Calculated properties

When the (100) surface of Cd2ZnS2Se [I-4m2] (4.1 Å film) is calculated with PBE0@PBE, the calculated minimum vertical band gap is 3.643 eV. When NiAs-type MgTe [P63/mmc] is calculated with DFT-PBE, the calculated minimum vertical band gap is 1.893 eV. Measurements on MgTe (F-43m) find a band gap of 3.5 eV (quoted in the Experimental column of Table 1). When monoclinic Al1 Ga2 In1 P4(010) [Cm, #8] (7.9 Å thick film) is calculated with HSE06@PBE, the calculated minimum vertical band gap is 2.639 eV. When Al2O3 [Pbcn] is calculated with DFT-HSE06, the calculated minimum vertical band gap is 7.280 eV. In experiments on Al2O3 (α, R-3c), the band gap is 8.8 eV (300 K). When orthorhombic C1 Cs1 N1 S1(100) [Pnma, #62] (8.2 Å thick film) is calculated with DFT-PBE, the calculated minimum vertical band gap is 4.069 eV. We ran PW91 on a nanosheet of trigonal Ge1 S1 Se1 [P3m1, #156] (1-layer) (remark: doubtful: the gap is so narrow that the bands may be crossed or inverted) and found that its calculated minimum vertical band gap is 0.701 eV. When corundum-type In2O3(0001) (9.7 Å thick film) is calculated with HSE06@PBE, the calculated minimum vertical band gap is 2.815 eV. When bulk In2O3 (cubic, Ia-3) is measured, the band gap is 2.8 eV. We ran DFT-PBEsol on a slab model of the (110) surface of As2 Ge1 Zn1 (~8 Å thick, outermost As replaced by P) and found that its calculated minimum vertical band gap is 0.876 eV. When the (0001) surface of ilmenite-type MgSnO3 [R-3] (18.6 Å film) is calculated with HSE06@PBE, the calculated minimum vertical band gap is 4.825 eV. We ran HSE06@PBE on a nanosheet of tetragonal Cl2 Zn1 [P42/nmc, #137] (1-layer) and found that its calculated minimum vertical band gap is 5.819 eV. We ran HSE06@PBE on defect stannite ZnGa2S4(101) (14.0 Å thick film) and found that its calculated minimum vertical band gap is 3.085 eV. We ran DFT-PBEsol on rhombohedral ordered CdS0.75Te0.25(11-20) [R-3m, #166] (3.9 Å thick film) and found that its calculated minimum vertical band gap is 1.070 eV.